PBE predicts that hexagonal HfSiC2 (P63mc) (using the TiSiC2 cell parameters) has a calculated band gap of 0.92 eV.

HSE06@PBE gives WMoS4 (P-6m2) (+3% uniaxial strain along [11-20]) a calculated band gap of 1.37 eV. When unstrained WMoS4 (alloy, P63/mmc) is measured, the band gap is 1.4 eV (photoluminescence at ambient conditions).

PBEsol predicts that tetragonal AlTaO4 (I-4m2) has a calculated band gap of 2.31 eV.

GFN1-xTB (tight binding) predicts that trigonal Ge4SnC3 (P3m1) ((0001)-plane biaxial strain: +1.5%) has a calculated band gap of 0.00 eV.